Simulation summary

N5 Nb3 Ta2 (space group C2) by DFT (PBE) => formation enthalpy -1.17 eV per atom
Co1 In1 Sb1 Zr6 (space group P-62m) by DFT (PBEsol) => formation enthalpy -0.45 eV per atom
In3 S1 Te2, 2D sheet by PET-OMat-S (machine-learned potential) => formation enthalpy -0.41 eV per atom
Au1 Cd1 Sb1 (space group F-43m) by PBE+D3(BJ) (remark: doubtful: it includes the strain energy of another functional's geometry) => formation enthalpy -0.06 eV per atom
Cd2 Mg1 O3 (space group Cm) by SevenNet-l3i5 (machine-learned potential) => formation enthalpy -1.53 eV per atom
Al5 As1 P2 Sb2 (space group P1) by MACE-MPA-0 (machine-learned potential) => formation enthalpy -0.38 eV per atom
Se1 Te1 W1 (space group P63mc) by DFT (r2SCAN) (remark: doubtful: it includes the strain energy of another functional's geometry) => formation enthalpy -0.32 eV per atom
Hf1 O4 Sn1 (space group Cmmm) by DFT (PBE) => formation enthalpy -2.51 eV per atom
Al1 Ga1 In2 N4 (space group P3m1) by DFT (PBE) => formation enthalpy -0.32 eV per atom
titanium disulphide (space group P-3m1), 2D sheet, thickness 1 layer by DFT-LDA (remark: doubtful: it includes the strain energy of another functional's geometry) => formation enthalpy -1.39 eV per atom
stannic selenide (space group Fd-3m) by SevenNet-0 (machine-learned potential) => formation enthalpy -0.37 eV per atom [measured: SnSe2 (P-3m1): formation enthalpy -120 kJ/mol (298 K, thermochemical tables)]
K1 Na5 Sb2 (space group P3m1) by DFT (r2SCAN) => formation enthalpy -0.56 eV per atom
La2 Sb1 (space group I4/mmm) by PET-OMat-S (machine-learned potential) => formation enthalpy -0.90 eV per atom [measured: formation enthalpy -293.8 kJ/mol (300 K, direct-reaction isoperibol calorimetry)]
Ca1 Cu1 Mg1 S3 (space group P-62m) by BLYP => formation enthalpy -1.20 eV per atom
B1 Cs1 Na2 O3 (space group Pmmn) by PBE+D3(BJ) (remark: doubtful: it includes the strain energy of another functional's geometry) => formation enthalpy -2.04 eV per atom
Fe3 Ni2 (space group R-3m) by DFT (PBEsol) => formation enthalpy 0.07 eV per atom
Hf1 O6 Ru1 Sr2 (space group P4/mmm) by MACE-MPA-0 (machine-learned potential) => formation enthalpy -2.71 eV per atom
cinnabar mercury(II) telluride by PBEsol+D3(BJ) (remark: doubtful: it includes the strain energy of another functional's geometry) => formation enthalpy 0.04 eV per atom [measured: HgTe (F-43m): formation enthalpy -33.9 kJ/mol (298 K)]
chalcopyrite zinc tin antimonide by optB88-vdW (remark: doubtful: it includes the strain energy of another functional's geometry) => formation enthalpy 0.01 eV per atom
In2AlGaO6 (space group R3) by DFT (r2SCAN) (remark: doubtful: it includes the strain energy of another functional's geometry) => formation enthalpy -2.18 eV per atom
Bi1 S2 Sb1 Se1, 2D sheet by SevenNet-0 (machine-learned potential) => formation enthalpy -0.30 eV per atom
Al1 As1 Ga2 P2 (space group P3m1) by PBE+D3(BJ) (remark: doubtful: it includes the strain energy of another functional's geometry) => formation enthalpy -0.41 eV per atom
Mo1 Si4 W1 (space group C2/m) by DFT (PBE) (remark: doubtful: it includes the strain energy of another functional's geometry) => formation enthalpy -0.40 eV per atom
Ag3 Sn1 (space group Pmmn) by DFT (PBEsol) => formation enthalpy -0.05 eV per atom [measured: formation enthalpy -16.7 kJ/mol (ε, 298 K, nominal composition Ag0.744Sn0.256, tin solution calorimetry)]